First-principles data

Calculations on rhombohedral ordered Sn0.375Si0.625 in R3m (-2% (0001) biaxial strain) with GGA-PBE yield a volume per atom of 25 A^3/atom.
With GGA-PBEsol, we obtain for tetragonal TaK2SbO6 in P4/mmm (P = 4 GPa) a volume per atom of 12 A^3/atom.
Calculations on orthorhombic Ti2ZrSr3O9 in Cmmm (-1.5% (001) biaxial strain) with rigid-ion Morse (force field) yield a volume per atom of 13 A^3/atom.
Calculations on orthorhombic Ti3NbO8 in Pmm2 (+2.4% (010) biaxial strain) with r2SCAN meta-GGA yield a volume per atom of 18 A^3/atom.
Calculations on zinc-blende GaP in F-43m with GFN1-xTB (tight binding) yield a volume per atom of 23 A^3/atom. Measurements on it find a volume of 20.24 Å³/atom (diffraction).
With rev-vdW-DF2, we obtain for orthorhombic ZrTa2HfSi4 in Pmm2 (-2% (001) biaxial strain) a volume per atom of 17 A^3/atom.
Calculations on tetragonal NiCoSi4 in P4/mmm (-1% (001) biaxial strain) with MACE-MPA-0 (machine-learned potential) yield a volume per atom of 13 A^3/atom.
With DFT-LDA, we obtain for wurtzite SiC (under uniaxial strain of -1% in the [1-100] direction) a volume per atom of 10 A^3/atom. In experiments on unstrained SiC (P63mc), the volume is 10.34 Å³/atom (diffraction).
Calculations on trigonal ordered Hg0.375Zn0.625Te in P3m1 with Stillinger-Weber (force field) yield a volume per atom of 30 A^3/atom.
Calculations on tetragonal ordered Sn0.5Ge0.5 in I-4m2 (P = 4 GPa) with GFN1-xTB (tight binding) yield a volume per atom of 19 A^3/atom.
Calculations on orthorhombic Nb3HfO8 in Cmmm with MACE-MPA-0 (machine-learned potential) yield a volume per atom of 12 A^3/atom.
With r2SCAN meta-GGA, we obtain for Ti2ZrCN2 in P3m1 (+2% uniaxial strain along [1-100]) a volume per atom of 11 A^3/atom.
With GGA-PBEsol, we obtain for rhombohedral ZnMgGe2O6 in R3 (under uniaxial strain of +2.4% in the [11-20] direction) a volume per atom of 10 A^3/atom.
With CHGNet 0.3.0 (machine-learned potential), we obtain for CsCl-type FeTi a volume per atom of 13 A^3/atom. When it is measured, the volume is 13.18 Å³/atom (diffraction).
Calculations on trigonal Zn2CdSe3 in P3m1 (under uniaxial strain of +0.5% in the [11-20] direction) with Stillinger-Weber (force field) yield a volume per atom of 24 A^3/atom.
With EAM (force field), we obtain for orthorhombic Al4Ni2W3 in C222 a volume per atom of 16 A^3/atom.
Calculations on hexagonal Ti in P6/mmm (P = 2 GPa) with GGA-PBE yield a volume per atom of 17 A^3/atom. Experiment gives Ti (P63/mmc) at ambient pressure a volume of 17.66 Å³/atom (diffraction).
Calculations on rhombohedral ordered HgSe0.5Te0.5 in R3m with DFT-LDA yield a volume per atom of 31 A^3/atom.
Calculations on trigonal GaInPAs in P3m1 (P = 2 GPa) with GFN1-xTB (tight binding) yield a volume per atom of 24 A^3/atom.
Calculations on hexagonal diamond Si in P63/mmc (+0.5% (10-10) biaxial strain) with GGA-PBE yield a volume per atom of 21 A^3/atom. In the lab, unstrained Si (Fd-3m) shows a volume of 20.02 Å³/atom (diffraction).
With MACE-MPA-0 (machine-learned potential), we obtain for tetragonal ZnCd4S3Te2 in I4mm a volume per atom of 24 A^3/atom.
With GGA-PBEsol, we obtain for tetragonal ZnMnTe2 in P-4m2 (-0.75% (001) biaxial strain) a volume per atom of 28 A^3/atom.
Calculations on Sn3HfTi2O9 in Cmmm (at 2 GPa) with PET-MAD-S 1.6 (machine-learned potential) yield a volume per atom of 13 A^3/atom.
With PBE+D3(BJ), we obtain for Sn2SSe3 in P3m1 a volume per atom of 24 A^3/atom.
With PET-OMat-S (machine-learned potential), we obtain for tetragonal Mo2WTa2 in I4mm (-0.75% (001) biaxial strain) a volume per atom of 17 A^3/atom.
Calculations on Ga6NP3Sb2 in P3m1 with r2SCAN meta-GGA yield a volume per atom of 21 A^3/atom.
Calculations on cubic GaPtSc2 in Fm-3m with GGA-PBE yield a volume per atom of 19 A^3/atom.
With GGA-PBE, we obtain for orthorhombic PdPtRuMn in Pmmm (remark: not the ground state) a volume per atom of 14 A^3/atom.
With GGA-PBE, we obtain for CrB-type CaSi in Cmcm (-3% uniaxial strain along [010]) a volume per atom of 23 A^3/atom. Experiment gives unstrained CaSi (Cmcm) a volume of 24.22 Å³/atom (diffraction).
With PET-OMat-S (machine-learned potential), we obtain for orthorhombic AlLaO3 in Imma (-1% (001) biaxial strain) a volume per atom of 11 A^3/atom. When unstrained AlLaO3 (Pm-3m) is measured, the volume is 11.08 Å³/atom (diffraction).
With PET-MAD-S 1.6 (machine-learned potential), we obtain for GaAlN2 in P3m1 (+2% biaxial strain in the (0001) plane) a volume per atom of 11 A^3/atom.
With AM05, we obtain for orthorhombic MgPb2SSe2 in Immm a volume per atom of 26 A^3/atom.